crystal	symmetry	system	method	remark	V/N [Å³ per atom]	experimental value
TaNb3P4	Pm	-	MACE-MPA-0 (machine-learned potential)	-	16.9	-
GaAlNSb	P3m1	-	vdW-DF-cx	-	18.6	-
stishovite (SiO2)	P42/mnm	at 8 GPa	BKS (force field)	-	7.5	SiO2 (P42/mnm) at ambient pressure: volume = 7.75 Å³/atom (diffraction)
Zn2SSe	P-4m2	-1.5% uniaxial strain along [100]	SevenNet-l3i5 (machine-learned potential)	-	21.8	-
NaS (disodium disulfide)	F-43m, No. 216	-	PET-OMat-S (machine-learned potential)	-	32.3	NaS (R-3m): volume = 26.23 Å³/atom (diffraction)
Zr2Mn12GaSn11	P-6m2	-	GGA-PBE	-	17.1	-
GdPt2Si2	P4/nmm, No. 129	-	PBE+U	-	17.6	volume = 17.17 Å³/atom (diffraction)
AuAlH4	Cmmm	-	r²SCAN+rVV10	-	10.8	-
CoFeMnPt	P4mm, No. 99	-	MACE-MPA-0 (machine-learned potential)	-	13.2	-
ordered In0.25Ga0.75As	P-43m, No. 215	-	CHGNet 0.3.0 (machine-learned potential)	-	25.4	-
Al3BiO6	R3, No. 146	-	SevenNet-0+D3(BJ) (machine-learned potential)	-	9.9	-
AsNa6PSe8	P-4, No. 81	-	GGA-PBEsol	-	24.0	-
N2VZr	P4/mmm, No. 123	-	MACE-MPA-0 (machine-learned potential)	-	10.8	-
1T-titanium(IV) selenide	-	at p = 3 GPa	DFT-LDA	-	18.8	TiSe2 (P-3m1) at ambient pressure: volume = 21.60 Å³/atom (diffraction)
Al4Ni3	C2/m, No. 12	-0.5% uniaxial deformation along [001]	DFT-LDA	-	13.5	-
GeTiZn2	P4/mmm, No. 123	-	GGA-PBE	-	15.2	-
GeSc2Se2Te2	I-4m2	at 3 GPa	GGA-PBEsol	-	24.3	-
CdMnTe2	R3m	-	SevenNet-l3i5 (machine-learned potential)	not the ground state	34.1	-
CS2Ti2	I4/mmm, No. 139	-	r²SCAN+rVV10	-	17.7	-
CoSbZr4	P4/mcc, No. 124	-	GGA-PBE	-	20.9	-
ordered Sr0.5Ca0.5ZrO3	Imm2, No. 44	at p = 20 GPa	rigid-ion Morse (force field)	-	12.4	-
Ge2IrNi3Si2	Pm, No. 6	(100) plane strained biaxially by +1.5%	GGA-PBEsol	-	13.3	-
AlIn5N6	R3, No. 146	-	GGA-PBEsol	-	14.5	-
TaNbGe4	F222	-	GGA-PBEsol	-	15.9	-